In2NP(100) slab (Pmn21, no. 31), d_slab = 7.6 Å / GGA-PBE (remark: doubtful: it includes the strain energy of another functional's geometry) / surface energy: 0.66 J/m2
delafossite CuAlO2 (R-3m, no. 166), Zn substitutional on Cu, substitution level 1/7 / r²SCAN / theoretical widest gap near the Fermi level: 1.207 eV / theoretical gap between filled and empty levels: 0.000 eV
H4NBr(110) slab (P-43m, no. 215), d_slab = 5.6 Å / GGA-PBEsol / ionization potential: 5.74 eV
HfZr3Si3Ge (Pm, no. 6) / r²SCAN / mean distance from Zr to its 7 nearest neighbours: 2.792 Å
AuCuSnBi (P3m1) / PET-OMAD-S (machine-learned potential) / shear modulus (Hill average): 23.88 GPa / Young's modulus (Hill average): 65.14 GPa / elastic constant C11: 103.8 GPa / elastic constant C12: 66.81 GPa / elastic constant C13: 61.41 GPa / elastic constant C33: 132.5 GPa
Janus PtSSe, sheet, layer count 2 / LDA (remark: doubtful) / electron affinity: 5.31 eV
VWGe2Si2(110) slab (P4/mmm, no. 123), d_slab = 9.1 Å / GGA-PBEsol / work function: 4.31 eV
CdGa2GeN4 (I-4, no. 82), Hg substitutional on Cd, (001)-oriented, in-plane biaxial strain of +1.5%, 1 of 4 sites doped / r²SCAN (remark: doubtful: it includes the strain energy of another functional's geometry) / substitution energy: 1.53 eV
NiCuAl3(11-20) slab (P-3m1, no. 164), d_slab = 4.1 Å / r²SCAN (remark: doubtful) / density of states within about 0.2 eV of the Fermi level: 0.560 states/eV per atom
Sb2S3 (C2/m, no. 12) / PBE+D3(BJ) / volume: 23.8 Å³/atom [expt.: Sb2S3 (Pnma): volume = 24.25 Å³/atom (diffraction)]
In4GaSb5 (Cm, no. 8) / PET-MAD-S 1.6 (machine-learned potential) / formation energy: -0.23 eV/atom
Ga3Al2As2Sb3 (Cm, no. 8) / GGA-PBEsol / formation energy: -0.20 eV/atom
ScVAl2Sb2 (F222, no. 22) / LAK / density of states within about 0.4 eV of the Fermi level: 0.521 states/eV per atom
Au3Zn (R2) / GGA-PBE / lattice constant a: 16.94 Å / lattice constant b: 5.691 Å / lattice constant c: 5.677 Å [expt.: a = 16.65, b = 5.585, c = 5.594 Å (diffraction, on the paper's own axes)]
Na2FeCdAs2 (P-4m2), (001) surface, 7.2 Å film / SevenNet-0 (machine-learned potential) / surface energy: 0.16 J/m2
anti-rutile Ti2N / GGA-PBE / density of states within about 0.4 eV of the Fermi level: 0.524 states/eV per atom
γ-GaSe (R3m), sheet, 2 layers / rev-vdW-DF2 / ionization potential: 5.67 eV [expt.: GaSe (phase not stated): ionisation energy = 5.4 eV]
ScAg2Al (Fm-3m) / GGA-PBEsol / lattice constant a: 6.509 Å / density: 6.929 g/cm³ / mean distance to the nearest neighbour: 2.819 Å / shortest distance between two atoms: 2.819 Å [expt.: a = 6.564 Å (diffraction)]
HfSn2S5Se (P3m1, no. 156) / LDA / theoretical widest gap near the Fermi level: 0.548 eV / theoretical gap between filled and empty levels: 0.548 eV
ZrO2, (010) film, about 8 Å thick, with hafnium in place of the outermost zirconium / GGA-PBE / electron affinity: 1.92 eV
marcasite-type FeSe2 (Pnnm), Sb substituting for Se, 1 in 16 / GGA-PBE / lattice constant a: 4.863 Å / lattice constant b: 5.818 Å / lattice constant c: 3.595 Å / mean distance from the doped site to its 4 nearest neighbours: 2.535 Å / change in volume per atom: 1.732 %
In6AlP7 (I-4m2, no. 119), neutral P monovacancy (site 3 of 4), calculated in a cell of 28 atoms / LDA / theoretical widest gap near the Fermi level: 0.278 eV / theoretical gap between filled and empty levels: 0.000 eV
PtTe (R-3m, no. 166), neutral Te monovacancy, -1% biaxial (0001) strain, 28-atom supercell, Te-rich conditions / GGA-PBE / formation energy: 1.78 eV
WMoS2Se2 (Pm, no. 6) / LDA / theoretical widest gap near the Fermi level: 0.709 eV / theoretical gap between filled and empty levels: 0.709 eV [expt.: WMoS2Se2 (alloy, P63/mmc): optical gap = 1.74 eV (nanostructure, UV-Vis absorbance)]